According to PET-OMat-S (machine-learned potential), perovskite KNiF3 (uniaxially strained by +2.4% along [110]) has an elastic strain energy of 2.246 meV per atom and a uniaxial normal stress (compression negative) of 2.246 GPa.

According to r²SCAN+D3(BJ), Pt3TeSSe4 in Cm, monoclinic (at a pressure of 3 GPa) has a unit-cell parameter a of 11.79 Å, a lattice constant b of 3.744 Å, a lattice constant c of 8.182 Å, a calculated density of 9.782 g/cm³, an average nearest-neighbor distance of 2.487 Å and a shortest Se–neighbor distance in the first coordination shell of 2.504 Å.

According to PBE, VNbCN in Pmm2, orthorhombic has a formation enthalpy of -0.72 eV per atom.

According to PBEsol, TiHfCN in R-3m, rhombohedral (uniaxially strained by -2% along [11-20]) has an average volume per atom of 10.6 Å³/atom.

According to PBE, LiSbO3 in R-3, rhombohedral has an effective mass of electrons of 0.44 mₑ.

According to HSEsol, Ga2GeSiO7 in Cm, monoclinic has a calculated direct gap E_g,dir of 4.611 eV.

At the r²SCAN level, CuInSn in I4mm, tetragonal (at a pressure of 1 GPa) shows a (V − V_0)/V_0 of -1.665 %.

At the PET-OMAD-S (machine-learned potential) level, KLiBi2O6 in R32, rhombohedral (at a pressure of 9 GPa) shows an average volume per atom of 12.5 Å³/atom.

According to PBEsol, LaLuO3 in P3m1, trigonal (biaxial ε_∥ = +2%, (0001) plane) has a static k value of 23.0. Experiment gives unstrained LaLuO3 (perovskite, Pnma) a static permittivity of 22 (single crystal).

According to PBE, Sr2TiPbO6 in Amm2, orthorhombic (at a pressure of 12 GPa) has a calculated direct gap E_g,dir of 2.064 eV.

According to PBE, LuIn3 in Pm-3m, cubic (lattice fixed to that of LaIn3) has a calculated bandgap energy of 0.00 eV. In experiments on unstrained LuIn3 (Pm-3m), the band gap is 0 eV (a metal, no gap).

According to PBEsol, PtNiSi2 in Pmn2_1, orthorhombic (uniaxially strained by -1.5% along [010]) has an average volume per atom of 13.4 Å³/atom.

According to PBE, BaSrHfZrO6 in P2/m, monoclinic (at a pressure of 2 GPa) has an effective mass of electrons of 0.52 mₑ.

According to LDA, W2Ru3 in Fmmm, orthorhombic (lattice fixed to that of W2Mo3) has a calculated bandgap energy of 0.00 eV.

According to PBE, delta′-NbN in P6_3/mmc, hexagonal has a density of states within about 0.2 eV of the Fermi energy of 0.205 states/eV per atom and an average Fermi velocity of 4.467 10⁵ m/s.

According to PBEsol, CuCoAl in Pmmm, orthorhombic (lattice fixed to that of CuRhAl) has a calculated bandgap energy of 0.00 eV.